With LDA, we obtain for MnBiO4 (space group I41/amd) a largest local spin magnetic moment μ_spin of 1.763 μ_B.

With HSE06, we obtain for a (001) film of Pt2NiCu3 (about 11 Å thick (on the ordered crystal's own axes), with Co for the outermost Cu) a largest local spin magnetic moment μ_spin of 2.401 μ_B.

With PBEsol, we obtain for a neutral lanthanum vacancy in La2WO6 (space group P2_1/c, No. 14) (calculated in a cell of 36 atoms) a largest local spin magnetic moment μ_spin of 0.548 μ_B.

With PBEsol, we obtain for the (010) surface of monoclinic FeAsO4 (space group P21/c) (12.2 Å film) (remark: not the ground state) a largest local spin magnetic moment μ_spin of 3.778 μ_B.

With PBEsol, we obtain for Cs2TlTiCl6 (space group Fm-3m, No. 225) a largest local spin magnetic moment μ_spin of 0.821 μ_B.

With HSE06, we obtain for NiV2O6 (space group C2/c) a largest local spin magnetic moment μ_spin of 1.756 μ_B.

Calculations on the (10-10) surface plane of Zr2VC (space group P6_3/mmc, No. 194) (t_film = 11.1 Å) with r2SCAN (remark: doubtful: the cells may differ in a second way, such as a distortion that only some of them made, so their differences needn't come from the stated change) yield a largest local spin magnetic moment μ_spin of 2.381 μ_B.

Calculations on the (010) surface plane of MnGa2O4 (space group C2/m, No. 12) (t_film = 7.5 Å) with vdW-DF-cx (remark: not the ground state) yield a largest local spin magnetic moment μ_spin of 4.539 μ_B.

With HSE06, we obtain for the (100) surface plane of Ca4FeO5 (space group I4/m, No. 87) (t_film = 11.0 Å) a largest local spin magnetic moment μ_spin of 3.585 μ_B.

Calculations on the (010) surface plane of sanguite (KCuCl3) (space group P2_1/c, No. 14) (t_film = 13.7 Å) with r2SCAN (remark: not the ground state) yield a largest local spin magnetic moment μ_spin of 0.554 μ_B.

Calculations on Ru2Ir9Co (space group P4/mmm, No. 123) with PBEsol (remark: doubtful) yield a largest local spin magnetic moment μ_spin of 0.549 μ_B.

With HISS, we obtain for UAsS (space group P4/nmm, No. 129) a largest local spin magnetic moment μ_spin of 2.403 μ_B. In experiments on it, the ordered moment is 1.24 μB (for U, 4 K, neutron powder diffraction).

Calculations on Gd3InO6 (space group R-3, No. 148) with r2SCAN yield a largest local spin magnetic moment μ_spin of 6.912 μ_B.

Calculations on CuMnGaS3 (space group P1, No. 1) with r2SCAN yield a largest local spin magnetic moment μ_spin of 4.294 μ_B.

Calculations on Ti2VSe6 (space group C2/m) with HISS yield a largest local spin magnetic moment μ_spin of 1.841 μ_B.

Calculations on lutetium incorporated on the ytterbium sublattice in YbCr2Si2 (space group I4/mmm, No. 139) (1/5 substitution) with PBEsol yield a largest local spin magnetic moment μ_spin of 0.258 μ_B.